Computed values

r²SCAN predicts that WC-type niobium mononitride has a compression modulus of 332 GPa. Experiment gives NbN (hexagonal epsilon, P63/mmc) a bulk modulus of 373 GPa (ceramic, 300 K, ultrasonic measurements).

r²SCAN predicts that FeRu2Si [P4/mmm] has a compression modulus of 265 GPa.

r²SCAN gives HgHf2 [I4/mmm] a compression modulus of 123 GPa.

r²SCAN predicts that Ge3SiO8 [P3221] has a compression modulus of 42 GPa.

r²SCAN predicts that RhW3Nb4 [Pmmm] has a compression modulus of 240 GPa.

r²SCAN gives CaRh3B2 [P6/mmm] a compression modulus of 207 GPa.

r²SCAN gives ZrSr2F8 [C2/m] a compression modulus of 62 GPa.

r2SCAN+U gives MgTi3O6 [R-3] a compression modulus of 154 GPa.

r²SCAN gives Mn3CrTa4 [P4/mmm] a compression modulus of 240 GPa.

r²SCAN gives GaZr2Y [Cmcm] a compression modulus of 74 GPa.

r2SCAN+rVV10 gives nickel(II) thiocyanate (Ni(SCN)2) [C2/m] a compression modulus of 30 GPa. Measurements on it find a bulk modulus of 17 GPa (295 K, synchrotron powder XRD to 4 kbar).

r²SCAN gives Pd6Ca2Sb [C2/m] a compression modulus of 107 GPa.

r²SCAN gives CaP6N12H4 [Cmce] a compression modulus of 104 GPa.

r²SCAN gives AlGaCu4 [C2/m] a compression modulus of 144 GPa.

r²SCAN predicts that InScSeS [R3m] has a compression modulus of 31 GPa.

r²SCAN gives LiPdH [P4/mmm] a compression modulus of 89 GPa.

r²SCAN predicts that CuPtLa2Ge2 [P-6m2] has a compression modulus of 92 GPa.

r2SCAN+U predicts that CoNiLa2O6 [P21/c] has a compression modulus of 166 GPa.

r²SCAN predicts that Pt6MnTi [P4/mmm] has a compression modulus of 241 GPa.

r²SCAN gives NbTa2C3 [Immm] a compression modulus of 331 GPa.

r²SCAN gives InIrSm [P-62m] a compression modulus of 115 GPa.

r²SCAN gives Ti5Nb2Mo2 [C2/m] a compression modulus of 146 GPa.

r²SCAN gives Ca4Ag2AuZn [R-3m] a compression modulus of 43 GPa.

r²SCAN gives Rh6La2P [Fm-3m] a compression modulus of 158 GPa.